DFT results

| crystal | symmetry | method | remark | result | experimental value |
|---|---|---|---|---|---|
| EuRh2Si2 | I4/mmm | PBE | - | largest local moment 6.64 μB; saturation magnetization 0.93 T; spin polarization ratio at the Fermi energy (absolute value) 42 %; energy gain of the FM state over the most stable alternative spin configuration 3 meV per magnetic atom | saturation moment per atom = 1.4 μB (tetragonal, single crystal, in a saturating field, SQUID magnetisation) |
| Ce$_{3}$NiSb$_{6}$ | C2/m | r2SCAN | - | largest local moment 0.89 μB; saturation magnetization 0.03 T; spin polarization ratio at the Fermi energy (absolute value) 20 % | - |
| Li2FeO4 | I-4 | PBE | - | largest local moment 1.14 μB; saturation magnetization 0.00 T; energy gain of the FM state over the most stable alternative spin configuration -28.5 meV per magnetic atom | - |
| BaAgSn | P6$_{3}$/mmc | r2SCAN | - | largest local moment 0.05 μB; saturation magnetization 0.03 T; spin polarization ratio at the Fermi energy (absolute value) 60 % | - |
| LiMn$_{2}$H$_{4}$ | Fd-3m | r2SCAN | - | largest local moment 2.22 μB; saturation magnetization 1.14 T; spin polarization ratio at the Fermi energy (absolute value) 5 %; energy gain of the FM state over the most stable alternative spin configuration 29.4 meV per magnetic atom | - |
| 2H-TaTe$_{2}$ | P6$_{3}$/mmc | r2SCAN+rVV10 | - | largest local moment 0.40 μB; spin polarization ratio at the Fermi energy (absolute value) 16 % | - |
| RbVP$_{2}$S$_{7}$ | C2 | r2SCAN | - | largest local moment 1.70 μB; saturation magnetization 0.00 T; energy gain of the FM state over the most stable alternative spin configuration -3 meV per magnetic atom | - |
| Li$_{3}$Mn$_{2}$NbO$_{6}$ | C2/m | r2SCAN+U | - | largest local moment 4.21 μB; saturation magnetization 0.00 T; energy gain of the FM state over the most stable alternative spin configuration -30 meV per magnetic atom | - |
| CuPa$_{2}$O$_{6}$ | Cmce | r2SCAN | - | largest local moment 0.67 μB; saturation magnetization 0.00 T; energy gain of the FM state over the most stable alternative spin configuration -1 meV per magnetic atom | - |
| UNpO$_{2}$F$_{4}$ | Pmc2$_{1}$ | r2SCAN+rVV10 | - | largest local moment 2.70 μB; saturation magnetization 0.61 T; energy gain of the FM state over the most stable alternative spin configuration 4 meV per magnetic atom | - |
| Zn2Fe3MoO8 | R-3m | r2SCAN+U | - | largest local moment 4.00 μB; saturation magnetization 0.90 T; energy gain of the FM state over the most stable alternative spin configuration -80 meV per magnetic atom | - |
| Cr$_{2}$GaN MAX phase | - | r2SCAN | - | largest local moment 2.20 μB; saturation magnetization 0.00 T; spin polarization ratio at the Fermi energy (absolute value) 0.0 %; energy gain of the FM state over the most stable alternative spin configuration -158 meV per magnetic atom | ordered moment = 1.56 μB (for Cr, 6 K, neutron powder diffraction) |
| MnRe$_{2}$O$_{8}$ | C2/m | r2SCAN+rVV10 | - | largest local moment 4.10 μB; saturation magnetization 0.00 T; energy gain of the FM state over the most stable alternative spin configuration -9 meV per magnetic atom | - |
| CrHS2 | I41md | PBE | - | largest local moment 2.67 μB; saturation magnetization 0.53 T; energy gain of the FM state over the most stable alternative spin configuration 13 meV per magnetic atom | - |
| ZrMn6Sn6 | P6/mmm | PBE | - | largest local moment 2.36 μB; saturation magnetization 0.00 T; spin polarization ratio at the Fermi energy (absolute value) 0.0 %; energy gain of the FM state over the most stable alternative spin configuration -9 meV per magnetic atom | ordered moment = 2.11 μB (powder, for Mn, 2 K, neutron diffraction) |
| GdMn2B6 | Immm | r2SCAN | - | largest local moment 7.00 μB; saturation magnetization 0.00 T; spin polarization ratio at the Fermi energy (absolute value) 0.0 %; energy gain of the FM state over the most stable alternative spin configuration -120 meV per magnetic atom | - |
| SrCo2H6 | Pmma | r2SCAN | - | largest local moment 1.39 μB; saturation magnetization 0.00 T; spin polarization ratio at the Fermi energy (absolute value) 0.0 %; energy gain of the FM state over the most stable alternative spin configuration -11 meV per magnetic atom | - |
| CsCl-type LaHg | - | PBE | - | largest local moment 0.17 μB; saturation magnetization 0.07 T; spin polarization ratio at the Fermi energy (absolute value) 38 %; energy gain of the FM state over the most stable alternative spin configuration 9 meV per magnetic atom | - |
| Gd$_{2}$CuMnO$_{6}$ | P2$_{1}$/c | PBE | - | largest local moment 6.79 μB; saturation magnetization 1.22 T; spin polarization ratio at the Fermi energy (absolute value) 100 %; energy gain of the FM state over the most stable alternative spin configuration -5 meV per magnetic atom | - |
| thiospinel Co$_{2}$MnS$_{4}$ | - | r2SCAN | - | largest local moment 3.90 μB; saturation magnetization 0.00 T; energy gain of the FM state over the most stable alternative spin configuration -66 meV per magnetic atom | - |
| CeSn$_{3}$ | Pm-3m | r2SCAN | the magnetic order is undecided | largest local moment 0.94 μB; saturation magnetization 0.11 T; spin polarization ratio at the Fermi energy (absolute value) 10 %; energy gain of the FM state over the most stable alternative spin configuration 0.8 meV per magnetic atom | - |
| Cu$_{2}$NiO$_{4}$ | P-1 | r2SCAN+U | - | largest local moment 0.86 μB; saturation magnetization 0.00 T; spin polarization ratio at the Fermi energy (absolute value) 99 % | - |
| U4BeSi3 | Pmmn | r2SCAN | - | largest local moment 0.92 μB; saturation magnetization 0.02 T; spin polarization ratio at the Fermi energy (absolute value) 3 %; energy gain of the FM state over the most stable alternative spin configuration -18 meV per magnetic atom | - |
| ScMnCo$_{4}$ | P-6m2 | r2SCAN | - | largest local moment 3.21 μB; saturation magnetization 1.36 T; spin polarization ratio at the Fermi energy (absolute value) 55 %; energy gain of the FM state over the most stable alternative spin configuration 131 meV per magnetic atom | - |
| Ba2HfNbO6 | Fm-3m, cubic | r2SCAN | the magnetic order is undecided | largest local moment 0.18 μB; saturation magnetization 0.00 T; spin polarization ratio at the Fermi energy (absolute value) 0.0 %; energy gain of the FM state over the most stable alternative spin configuration -1 meV per magnetic atom | - |
| Ni2PtCl6 | P-3m1, trigonal | r2SCAN | the magnetic order is undecided | largest local moment 1.60 μB; saturation magnetization 0.00 T; energy gain of the FM state over the most stable alternative spin configuration -2 meV per magnetic atom | - |
| V$_{2}$OCl$_{2}$ | Fddd | r2SCAN+U | - | largest local moment 2.11 μB; saturation magnetization 0.00 T; energy gain of the FM state over the most stable alternative spin configuration -139 meV per magnetic atom | - |
| LaThS3 | R3c | r2SCAN+rVV10 | - | largest local moment 0.15 μB; spin polarization ratio at the Fermi energy (absolute value) 47 % | - |
| CsMn$_{2}$SbS | I4mm | r2SCAN+rVV10 | - | largest local moment 3.96 μB; saturation magnetization 0.00 T; energy gain of the FM state over the most stable alternative spin configuration -402 meV per magnetic atom | - |
| CsMnScTe3 | Cmcm | r2SCAN+rVV10 | - | largest local moment 4.19 μB; saturation magnetization 0.00 T; energy gain of the FM state over the most stable alternative spin configuration -81.8 meV per magnetic atom | - |
| Gd$_{6}$S$_{11}$ | C2 | PBE | - | largest local moment 6.89 μB; saturation magnetization 0.00 T; energy gain of the FM state over the most stable alternative spin configuration -3 meV per magnetic atom | - |
| SrRu$_{2}$O$_{6}$ | R32 | r2SCAN | - | largest local moment 1.22 μB; saturation magnetization 0.00 T; energy gain of the FM state over the most stable alternative spin configuration -190.8 meV per magnetic atom | SrRu2O6 (P-31m): ordered moment = 1.34 μB (for Ru, 40 K, neutron powder diffraction) |